Calculated properties

DFT (PBE) predicts that the tantalum palladium germanide TaPdGe (P4/nmm, #129) has a lattice constant a of 3.900 Å, a lattice constant c of 6.791 Å, a mass density of 11.57 g/cm3 and an average distance from each atom to its closest neighbor of 2.639 Å.
DFT (PBEsol) predicts that ordered NbAs0.25P0.75 (C2, #5) ((010)-plane biaxial strain: +0.75%) has a lattice constant a of 4.773 Å, a unit cell dimension b of 11.28 Å, a lattice constant c of 4.773 Å, a mass density of 6.972 g/cm3, an average distance from each atom to its closest neighbor of 2.531 Å and a shortest P–neighbor distance in the first coordination shell of 2.513 Å.
r2SCAN+D3(BJ) predicts that the tin iodide SnI4 (P-43m, #215) has a lattice constant a of 6.150 Å, a mass density of 4.472 g/cm3 and an average distance from each atom to its closest neighbor of 2.685 Å. In the lab, SnI4 (Pa-3) shows a density of 4.47 g/cm³ (273 K).
DFT (PBEsol) gives NbW2CN2 (P-6m2, #187) ((0001)-plane biaxial strain: -2.4%) a lattice constant a of 2.829 Å, a lattice constant c of 8.615 Å, a mass density of 13.93 g/cm3, an average distance from each atom to its closest neighbor of 2.165 Å, a shortest W–neighbor distance in the first coordination shell of 2.155 Å and a first-shell W bond distance (max.) of 2.161 Å.
PBE+D3(BJ) gives ordered Bi2S1.5Te1.5 (R3m, #160) a lattice constant a of 4.187 Å, a lattice constant c of 57.64 Å, a mass density of 7.484 g/cm3 and an average distance from each atom to its closest neighbor of 2.953 Å.
DFT (PBE) predicts that ErCoZn3 (Pm-3m) has a lattice constant a of 6.288 Å.
DFT (PBEsol) predicts that Li2AuSn intermetallic (F-43m, #216) (at a pressure of 3 GPa) has a lattice constant a of 6.364 Å, a mass density of 8.495 g/cm3, an average distance from each atom to its closest neighbor of 2.755 Å, a shortest Au–neighbor distance in the first coordination shell of 2.755 Å, a first-shell Au bond distance (max.) of 2.755 Å and a change in cell volume of -4.026 %. In the lab, Li2AuSn (F-43m) at ambient pressure shows a = 6.438 Å (diffraction).
PBE+D3(BJ) gives MoReS3Te (P3m1) (-1.5% biaxial strain in the (0001) plane) a lattice constant a of 3.128 Å, a lattice constant c of 12.79 Å, a mass density of 7.751 g/cm3, an average distance from each atom to its closest neighbor of 2.447 Å, a shortest Re–neighbor distance in the first coordination shell of 2.346 Å and a first-shell Re bond distance (max.) of 2.346 Å.
rVV10 predicts that YGe2SbTe5 (P3m1, #156) (ordered P3m1 structure with 20% unlike-atom pairs) has a lattice constant a of 4.348 Å, a lattice constant c of 17.42 Å, a mass density of 5.787 g/cm3 and an average distance from each atom to its closest neighbor of 3.016 Å.
DFT (PBE) gives wurtzite CdS (P63mc) (-2.4% biaxial strain in the (0001) plane) a lattice constant a of 4.100 Å, a lattice constant c of 6.980 Å, a mass density of 4.723 g/cm3, an average distance from each atom to its closest neighbor of 2.544 Å, a shortest S–neighbor distance in the first coordination shell of 2.544 Å and a first-shell S bond distance (max.) of 2.558 Å. Experiment gives unstrained CdS (P63mc) a density of 4.84 g/cm³ (300 K). Experiment gives unstrained CdS (hexagonal, P63mc) a = 4.136, c = 6.714 Å (300 K).
DFT-LDA gives the manganese iron germanide MnFe3Ge8 (C222, #21) (+1% [010] uniaxial strain) a lattice constant a of 4.840 Å, a unit cell dimension b of 8.219 Å, a lattice constant c of 8.130 Å, a mass density of 8.253 g/cm3, an average distance from each atom to its closest neighbor of 2.467 Å and a shortest Ge–neighbor distance in the first coordination shell of 2.481 Å.
DFT (PBEsol) gives ZnHgTe2 (P-4m2) (+1.5% biaxial strain in the (001) plane) a lattice constant a of 4.509 Å, a lattice constant c of 6.197 Å, a mass density of 6.867 g/cm3, an average distance from each atom to its closest neighbor of 2.700 Å, a shortest Zn–neighbor distance in the first coordination shell of 2.661 Å and a first-shell Zn bond distance (max.) of 2.661 Å.
DFT (PBE) predicts that NbVNi intermetallic (Amm2, #38) has a lattice constant a of 8.110 Å, a unit cell dimension b of 4.911 Å and a lattice constant c of 8.498 Å.
DFT (PBE) gives AgNiAsBr (R3m, #160) (at a pressure of 4.5 GPa) a lattice constant a of 3.459 Å, a lattice constant c of 21.93 Å, a mass density of 7.045 g/cm3, an average distance from each atom to its closest neighbor of 2.477 Å, a shortest Ni–neighbor distance in the first coordination shell of 2.369 Å and a first-shell Ni bond distance (max.) of 2.541 Å.
DFT (PBEsol) gives the magnesium telluride MgTe3 (P-421m, #113) (remark: doubtful) a lattice constant a of 7.772 Å.
PBE+U predicts that Na5VO5 (C2/c) has a lattice constant a of 6.235 Å, a unit cell dimension b of 10.10 Å, a lattice constant c of 9.967 Å and an angle β between the conventional lattice vectors a and c of 107.3 deg.
DFT (r2SCAN) predicts that the indium aluminum phosphide In5AlP6 (Cm, #8) (+1.5% [001] uniaxial strain) has a lattice constant a of 13.65 Å, a unit cell dimension b of 4.099 Å, a lattice constant c of 11.84 Å, a mass density of 4.378 g/cm3, an average distance from each atom to its closest neighbor of 2.493 Å and a shortest Al–neighbor distance in the first coordination shell of 2.379 Å.
DFT (PBEsol) gives 27R-SiC a lattice constant a of 3.080 Å, a lattice constant c of 68.03 Å, a mass density of 3.216 g/cm3, an average distance from each atom to its closest neighbor of 1.886 Å, a shortest C–neighbor distance in the first coordination shell of 1.885 Å and a first-shell C bond distance (max.) of 1.895 Å. In experiments on it, a = 3.08, c = 68 Å (27R) and the density is 3.21 g/cm³ (27R).
DFT (PBEsol) gives Pb3ZrTi2O9 (Pm) (+2.4% biaxial strain in the (001) plane) a lattice constant a of 5.921 Å, a unit cell dimension b of 4.062 Å, a lattice constant c of 8.801 Å, a mass density of 7.768 g/cm3, an average distance from each atom to its closest neighbor of 2.019 Å and a shortest O–neighbor distance in the first coordination shell of 1.756 Å.
DFT (PBEsol) gives K4PCl (R-3m, #166) a lattice constant a of 5.524 Å, a lattice constant c of 25.40 Å, a mass density of 1.653 g/cm3 and an average distance from each atom to its closest neighbor of 3.174 Å.
DFT (PBEsol) gives the gallium vanadium sulfide GaVS4 (Cmmm, #65) a lattice constant a of 7.838 Å, a unit cell dimension b of 8.286 Å, a mass density of 3.764 g/cm3, an average distance from each atom to its closest neighbor of 2.318 Å and a first-shell Ga bond distance (max.) of 2.565 Å.
DFT (PBEsol) predicts that rock-salt LaAs (at a pressure of 3 GPa) has a lattice constant a of 6.034 Å, a mass density of 6.464 g/cm3, an average distance from each atom to its closest neighbor of 3.017 Å, a shortest La–neighbor distance in the first coordination shell of 3.017 Å, a first-shell La bond distance (max.) of 3.017 Å and a change in cell volume of -3.798 %. Experimentally, LaAs (NaCl type (B1), Fm-3m) at ambient pressure has a = 6.13 Å.
DFT (PBEsol) gives Pt7PdGeSi7 (Pm, #6) ((001)-plane biaxial strain: +3%) a lattice constant a of 5.769 Å, a unit cell dimension b of 3.701 Å, a lattice constant c of 11.59 Å, a mass density of 11.68 g/cm3, an average distance from each atom to its closest neighbor of 2.435 Å and a shortest Si–neighbor distance in the first coordination shell of 2.412 Å.
DFT (PBEsol) predicts that In2Ga5As2Sb5 (Cm, #8) ((100)-plane biaxial strain: -0.5%) has a lattice constant a of 18.78 Å, a unit cell dimension b of 4.295 Å, a lattice constant c of 10.52 Å, a mass density of 5.628 g/cm3, an average distance from each atom to its closest neighbor of 2.579 Å and a shortest Ga–neighbor distance in the first coordination shell of 2.465 Å.